Simulation summary

Compound  Symmetry  System  observed  Functional  Remark  Result
LiHgN  F-43m  -  -  MS2  -  computed band gap 0.00 eV
TiSi2  I4/mmm  -  TiSi2 (Fddd): volume = 14.14 Å³/atom (diffraction)  LAK  -  volume 14.2 Å³/atom
NbCu2Al  Fm-3m  -  -  PET-OMAD-S (machine-learned potential)  -  formation energy -0.07 eV/atom
NbMo3N4  P-6m2  -  -  r2SCAN meta-GGA  -  elastic constant C33 742.0 GPa; elastic constant C44 242.8 GPa; Poisson's ratio (Hill average) 0.236; longitudinal speed of sound in a polycrystal 8.638 km/s; transverse speed of sound in a polycrystal 5.078 km/s; elastic Debye temperature 772.7 K
ordered RuGe0.5Si0.5  P4/mmm  -  -  DFT (PBE)  -  volume 13.4 Å³/atom
C  Fd-3m  +2% biaxial strain in the (001) plane, other dimensions held  -  AIREBO (force field)  -  energy relative to the unstrained cell 16.33 meV/atom; mean in-plane stress, positive in tension 22.07 GPa
calcite-type ScBO3  -  at 1.5 GPa  -  DFT-LDA  -  mean electron effective mass 1.38 m_e
ordered Ge0.5Si0.5C  P-4m2  -  -  PBEsol+D3(BJ)  -  computed smallest direct gap 1.760 eV
ordered Ga0.5Al0.5N  R3m  -  -  PET-OMAD-S+D3(BJ) (machine-learned potential)  -  volume 10.7 Å³/atom
zircon-type LuPO4  I41/amd  -  shear modulus = 73.3 GPa (Hill average of elastic constants measured by Brillouin scattering), Young's modulus = 192.1 GPa (Hill average of elastic constants measured by Brillouin scattering), C11 = 320 GPa (Brillouin scattering), C12 = 36 GPa (Brillouin scattering), C13 = 115 GPa (Brillouin scattering), C33 = 382 GPa (Brillouin scattering)  PET-OMAD-S (machine-learned potential)  -  shear modulus (Hill average) 68.73 GPa; Young's modulus (Hill average) 172.3 GPa; elastic constant C11 211.4 GPa; elastic constant C12 54.40 GPa; elastic constant C13 60.37 GPa; elastic constant C33 284.1 GPa
TaTi2B6  R-3m  -  -  DFT (PBE)  -  density of states within about 0.4 eV of the Fermi level 0.221 states/eV per atom; shear modulus (Hill average) 246.6 GPa; Young's modulus (Hill average) 568.6 GPa; highest zone-centre vibration of the computed cell 873.1 cm⁻¹; Poisson's ratio (Hill average) 0.153; longitudinal speed of sound in a polycrystal 9.164 km/s
In2AlN3  P-3m1  -2.4% uniaxial strain along [0001]  -  revPBE  -  mean electron effective mass 0.23 m_e
ordered Sc0.5Al0.5N  P-4m2  on the lattice of GaAlN2  -  WC  -  computed band gap 1.82 eV
CdPb  P4/mmm  -  -  DFT (PBEsol)  doubtful: the cell and its end members may not have kept one structure  energy of mixing from Pb and Cd in the Fm-3m structure 62.86 meV/atom
KBr  Pm-3m  -  KBr (Fm-3m): volume = 35.69 Å³/atom (diffraction)  LAK  -  volume 31.1 Å³/atom
BAlP2  P3m1  -  -  DFT (PBE)  -  mean electron effective mass 0.28 m_e